A neutral Re vacancy (VRe) in Sr2CoReO6 (strontium cobalt rhenium oxide) (P21/c) (40 atoms per supercell, pure elements as reference) was studied in r2SCAN meta-GGA (remark: not the ground state), where its formation energy equals 4.86 eV.
half-Heusler LiAlSi was studied in r2SCAN meta-GGA, where its lattice constant a equals 5.918 Å. In the lab, it shows a = 5.93 Å (experimental value quoted from Pearson's Handbook).
Within DFT (PBEsol), a slab cut parallel to the (101) plane of WSi (tungsten silicide) (~11 Å thick, outermost Si replaced by Al) is found to have a mean distance to the nearest neighbour of 2.563 Å, a height between the outermost atoms of 10.37 Å and a distance from a replaced site to the nearest atom of the rest of the film of 2.613 Å.
A (0 1 0)-oriented surface of In3Ga2As4Sb (Cm) (film thickness 8.5 Å) was studied in DFT-LDA, where its electron affinity equals 4.07 eV.
A neutral La-on-Rh antisite in La2RhSi3 (P6/mmm) (24-atom cell) was studied in DFT (PBEsol), where its density of states within about 0.4 eV of the Fermi level equals 0.470 states/eV per atom.
A neutral Ag antisite on the In site (AgIn) in intermetallic Ag9In2Ga (P4/mmm) (24 atoms/cell) was studied in r2SCAN meta-GGA, where its mean outward shift of the defect site's first shell of neighbours equals -0.018 Å and its largest shift of a host atom equals 0.029 Å.
intermetallic Ti2NbRh3 (P4/mmm) was studied in r2SCAN meta-GGA, where its lattice constant a equals 2.942 Å, its lattice constant c equals 10.42 Å, its density equals 9.158 g/cm³, its mean distance to the nearest neighbour equals 2.658 Å and its shortest distance between two atoms equals 2.603 Å.
Within r2SCAN meta-GGA, a (1 1 0)-oriented surface of MnRu2As (manganese ruthenium arsenide) (Fm-3m) (film thickness 4.2 Å) (remark: doubtful) is found to have a work function of 4.33 eV.
intermetallic TaW2Mo5 (P42/mmc) was studied in r2SCAN meta-GGA, where its volume equals 15.9 Å³/atom.
Within HSEsol, a (1 1 0)-oriented surface of intermetallic MnAuAg (I4mm) (film thickness 4.7 Å) is found to have a density of states within about 0.2 eV of the Fermi level of 0.358 states/eV per atom, a spin polarisation near the Fermi level of -8.31 % and a largest spin moment on one atom of 4.584 μB.
A (11-20)-oriented surface of Al5P2Sb3 (R3m) (film thickness 4.2 Å) was studied in PET-OMat-S+D3(BJ) (machine-learned potential), where its surface energy equals 0.66 J/m2.
Within r2SCAN meta-GGA, substitutional Sb on the As site (SbAs) in La4GeAs2 (I-42d) (substitution level 1/8) is found to have a density of states within about 0.4 eV of the Fermi level of 0.804 states/eV per atom.